Compound & Symmetry & Case & Method & Remark & Result & measured \\
\hline
L12 AgCu3 & - & - & TPSS & doubtful & avg. Fermi velocity vF 8.716 10⁵ m/s & - \\
Cd2BiTaO6 & R-3 & -3% biaxial strain in the (0001) plane & GGA-PBE & - & electron effective mass 0.48 m_e & - \\
ordered Mg0.25Zn0.75O & Amm2 & -3% [010] uniaxial strain & rigid-ion Morse (force field) & - & volume 12.1 Å³ per atom & - \\
DyY & R-3m & - & DFT-LDA & - & density of states within about 0.2 eV of the Fermi energy 5.718 states/eV per atom; avg. Fermi velocity vF 0.812 10⁵ m/s; spin polarization near the Fermi level -76.16 %; max. atomic spin moment ms 4.616 Bohr magnetons; relative energy E_rel (reference: P-6m2 structure) 3.91 meV atom⁻¹ & - \\
Ti6BSi2 & P-62m & - & r²SCAN & - & density of states within about 0.2 eV of the Fermi energy 0.578 states/eV per atom & - \\
Cr2GdKO6 & P4/mmm & (001) plane strained biaxially by -4.5% & GGA-PBE & - & magnetization M 1.10 μB/atom & - \\
ZnTe & F-43m & - & GGA-PBE & doubtful & relative permittivity εr (electronic contribution, averaged over directions) 9.063 & electronic permittivity 7.28 (300 K) \\
InCu3PdV3 & P4mm & - & PET-MAD-S 1.6 (machine-learned potential) & - & VRH shear modulus G 56.27 GPa; Young's modulus (Voigt–Reuss–Hill average) 148.9 GPa; single-crystal elastic constant C11 184.0 GPa; single-crystal elastic constant C12 111.1 GPa; single-crystal elastic constant C13 123.2 GPa; single-crystal elastic constant C33 180.4 GPa & - \\
ordered SnS0.5Se0.5 & Pmn21 & P = 2 GPa & r²SCAN+rVV10 & - & lowest optical phonon frequency at Γ (imaginary shown as negative) 39.67 cm^-1 & - \\
AlGaAsSb & Pmm2 & at the lattice parameters of GaAlPSb & HSE & - & theoretical direct gap Eg,dir 1.157 eV & - \\
AlN (aluminum nitride) & - & +0.5% [1-100] uniaxial strain & GGA-PBEsol & without LO-TO splitting & maximum zone-center phonon frequency (no LO-TO splitting) 714 cm^-1 & AlN (F-43m): highest zone-centre phonon 646 cm⁻¹ (film, infrared spectroscopic ellipsometry) \\
Ti6HfC7 & R-3m & (0001) plane strained biaxially by -1.5% & GGA-PBE & - & density of states within about 0.4 eV of the Fermi energy 0.164 states/eV per atom; total energy per atom referenced to zero strain 8.268 meV atom⁻¹; ⟨σ∥⟩ (tension positive) -8.405 GPa & - \\
ordered Ge0.3Si0.7 & Imm2 & (001) plane strained biaxially by +3% & r²SCAN & - & maximum first-shell bond length around germanium 2.439 Å; strain along the (001) plane normal -2.169 % & - \\
WMoAl10 & P312 & at 4 GPa & RPBE+SOC & - & volume 15.3 Å³ per atom & - \\
NiPtSi2 & Pmn21 & (100) plane strained biaxially by +1.6% & GGA-PBE & - & density of states within about 0.2 eV of the Fermi energy 0.320 states/eV per atom; total energy per atom referenced to zero strain 4.294 meV atom⁻¹; ⟨σ∥⟩ (tension positive) 2.707 GPa & - \\
Mn3TeO6 & R3 & - & MACE-MPA-0 (machine-learned potential) & - & single-crystal elastic constant C44 36.25 GPa; Poisson's ratio (Voigt–Reuss–Hill average) 0.359; aggregate compressional wave velocity VP 6.153 km/s; aggregate shear-wave velocity VS 2.888 km/s; Debye temperature ΘD from the average sound velocity 418.5 K & - \\
CsLiTa2O6 & Fm-3m & - & HSE06@PBE & - & theoretical direct gap Eg,dir 3.895 eV & - \\
InTe & - & sheet & r²SCAN & - & average in-plane Young's modulus of the sheet 20.27 N/m & - \\
Ba2ScTaO6 & P4/mmm & - & AM05 & - & mh* (harmonic average over directions) 1.562 m_e; VRH shear modulus G 104.5 GPa; Young's modulus (Voigt–Reuss–Hill average) 257.3 GPa; single-crystal elastic constant C11 333.0 GPa; single-crystal elastic constant C12 87.94 GPa & - \\
ordered Ge0.5Si0.5O2 & P-6m2 & P = 2 GPa & r²SCAN & - & electron effective mass 0.54 m_e & - \\
ordered W0.75Mo0.25S2 & Imm2 & (010) plane strained biaxially by -1% & PBE+D3(BJ) & - & theoretical energy gap 0.86 eV & W0.75Mo0.25S2 (alloy, P63/mmc): optical gap 1.9 eV (1 layer, reflectance contrast at room temperature) \\
ordered W0.5Mo0.5N & P-3m1 & -4.5% [1-100] uniaxial strain & GGA-PBE & - & average transverse strain 1.192 % & - \\
ordered GaTe0.5Se0.5 & P-6m2 & -1% [11-20] uniaxial strain & PET-OMAD-S+D3(BJ) (machine-learned potential) & - & total energy per atom referenced to zero strain 0.607 meV atom⁻¹; uniaxial stress σ (positive in tension) -0.767 GPa & - \\
hcp copper & - & - & DFT-LDA & - & volume 10.9 Å³ per atom & Cu (Fm-3m): volume 11.81 Å³/atom (diffraction) \\
elpasolite CLLC & - & P = 3 GPa & GGA-PBE & - & total (electronic + ionic) dielectric constant 8.6 & - \\
bcc iron & Im-3m & - & r²SCAN & - & Debye temperature ΘD from the average sound velocity 428.0 K & Debye temperature 470 K (α, bulk) \\
cubic cesium tin bromide & - & - & GGA-PBE & - & electron effective mass 0.14 m_e & - \\
Ba2ZrTiO6 & P4mm & - & GW (G0W0@PBE) & doubtful: differences from other cells or methods may come from unequal k-meshes, smearings or other settings & theoretical energy gap 3.88 eV & Ba2ZrTiO6 (alloy, Pm-3m): band gap 3.3 eV (diffuse reflectance) \\
NiIrW2 & Pmm2 & - & MACE-MPA-0 (machine-learned potential) & - & bulk modulus B 309 GPa & - \\
TaMo3S7Te & Cm & - & SevenNet-l3i5 (machine-learned potential) & doubtful: it includes the strain energy of another functional's geometry & heat of formation -0.82 eV/atom & - \\
Ge4SSeTe2 & - & two-dimensional structure, strained +3% along both in-plane axes & GLLB-SC & - & electron effective mass 0.26 m_e & - \\
AlGa2BN4 & P3m1 & - & rev-vdW-DF2 & - & mh* (harmonic average over directions) 0.834 m_e & - \\